DFT results

PET-MAD-S 1.6 (machine-learned potential) gives CoPd3GeSi3 in Pm, no. 6 ((001) plane strained biaxially by +1%) a volume of 14.4 Å³/atom.
r²SCAN gives Ag2In2PF in P4mm (at 10 GPa) a volume of 17.3 Å³/atom.
PBEsol gives magnesium titanate in Imma, no. 74 an energy of formation of -2.91 eV/atom. When MgTiO3 (R-3) is measured, the formation enthalpy is -1573.6 kJ/mol.
PBE+rVV10L gives VSnS3Se in P3m1, no. 156 (remark: doubtful: it includes the strain energy of another functional's geometry) an energy of formation of -0.58 eV/atom.
PET-OMat-S+D3(BJ) (machine-learned potential) gives tungsten disulfide in P6_3/mmc, no. 194 a volume of 17.6 Å³/atom. In experiments on WS2 (P63/mmc), the volume is 17.68 Å³/atom (diffraction).
PBEsol gives Al2PSb in P-4m2 (on the lattice of Al2AsSb) a mean distance to the nearest neighbour of 2.522 Å and a mean distance from the P site to its 4 nearest neighbours of 2.475 Å.
PBE+U gives SrV7O12 in R-3, no. 148 a largest spin moment on one atom of 1.970 μB.
SCAN predicts that In2NP in P3m1, no. 156 (remark: doubtful: it includes the strain energy of another functional's geometry) has an energy of formation of -0.02 eV/atom.
PBE gives rutile germania in P4_2/mnm, no. 136 (external pressure of 5 GPa) a volume of 9.5 Å³/atom. As measured, GeO2 (P42/mnm) at ambient pressure has a volume of 9.21 Å³/atom (diffraction).
PBE+D3(BJ) predicts that zincblende zinc telluride ((001) biaxial strain, ε_∥ = +2.4%, ε_⊥ = 0) has a lowest optical phonon at the zone centre (negative if imaginary) of 182.3 cm⁻¹.
PBE+D3 predicts that potassium disilicate in I4_1/a, no. 88 ((110) biaxial strain, ε_∥ = +2%, ε_⊥ = 0) has a mean electron mass of 0.51 m_e.
PBE+U predicts that Sr2MnVO6 in C2/m has a largest spin moment on one atom of 3.770 μB.
RPBE gives Fe2CoPd in P4/mmm, no. 123 (+0.8% uniaxial strain parallel to [100]) a density of states within about 0.2 eV of the Fermi level of 0.621 states/eV per atom, a mean Fermi velocity of 3.697 10⁵ m/s, a spin polarisation near the Fermi level of -56.62 %, a largest spin moment on one atom of 3.012 μB, an energy relative to the unstrained cell of 0.489 meV/atom and a uniaxial stress, positive in tension of 1.417 GPa.
PBE gives antifluorite sodium telluride (+1.6% uniaxial strain parallel to [111]) a lattice constant a of 7.361 Å, a density of 2.892 g/cm³, a mean distance to the nearest neighbour of 3.178 Å, a shortest distance from Na to its first shell of neighbours of 3.178 Å, a longest distance from Na to its first shell of neighbours of 3.216 Å and a mean transverse strain of -0.380 %. In experiments on unstrained Na2Te (Fm-3m), the density is 2.9 g/cm³. In experiments on unstrained Na2Te (antifluorite, Fm-3m), a = 7.329 Å.
rSCAN gives CsNbO3 in Amm2 a hole mass (harmonic mean over directions) of 2.678 m_e.
PET-OMAD-S (machine-learned potential) gives ordered NbAs0.5P0.5 in Cm, no. 8 (-2% uniaxial strain parallel to [100]) a volume of 16.2 Å³/atom.